Computed values

Na4Au2SbAs [Amm2], +0.75% equibiaxial strain in (100) / HSE06@PBE / calculated lowest direct bandgap: 0.752 eV
rhombohedral antimony / LDA (remark: doubtful) / average DOS within approximately ±0.4 eV of the Fermi level: 0.161 states/eV per atom
WVO4 [P21/c], +1.6% biaxial strain in the (010) plane / PBE / lattice parameter along the a axis: 5.659 Å / b: 4.642 Å / cell length c: 5.700 Å / density: 7.409 g cm⁻³ / mean nearest-neighbour distance: 1.970 Å / minimum first-shell distance around W: 1.947 Å
TiCuAl2 [Imm2], +3% uniaxial deformation along [010] / EAM (force field) (remark: doubtful: it relaxed to a cell whose proportions differ from the given one's by over 8%) / E_strained − E_unstrained: 5.132 meV atom⁻¹ / stress along the uniaxial loading direction (positive for tension): 3.426 GPa
Ag3CuIn8 [C222], -4.5% equibiaxial strain in (001) / r2SCAN+D3(BJ) (remark: doubtful) / average DOS within approximately ±0.4 eV of the Fermi level: 0.323 states/eV per atom
ZnAg3 [Pm-3m] / PBE / elastic tensor component C44: 41.82 GPa / Voigt-Reuss-Hill Poisson ratio ν_VRH: 0.363 / aggregate compressional wave velocity V_P: 3.661 km/s / polycrystalline transverse sound velocity: 1.697 km/s / Debye temperature Θ_D from the average sound velocity: 220.9 K
Ca2SnTeO6 [C2/m], +1.5% biaxial strain in the (001) plane / SevenNet-l3i5 (machine-learned potential) / E_strained − E_unstrained: 3.616 meV atom⁻¹ / average in-plane stress (tensile positive): 2.804 GPa
nickel (Ni) [Im-3m] / WC+SOC / average DOS within approximately ±0.2 eV of the Fermi level: 1.769 states/eV per atom / mean Fermi speed: 2.460 10⁵ m/s / maximum spin magnetic moment on a single atom: 0.556 μB; vs experiment: Ni (Fm-3m): ordered moment = 0.6 μB (for Ni, reduced to saturation at 0 K)
Ca4RuMnO8 [P4/mmm] / PBE+U / E_f: -2.6 eV per atom
Mg2STe [R3m] / PET-OMat-S (machine-learned potential) / mean atomic volume: 28 A^3/atom
FePI [Pmn21], in the FeAsI lattice / GW (G₀W₀@PBEsol) / calculated energy gap: 0.4 eV
PbHgSeTe [R3m] / PBE (remark: doubtful: the gap is so narrow that the bands may be crossed or inverted) / calculated lowest direct bandgap: 0.300 eV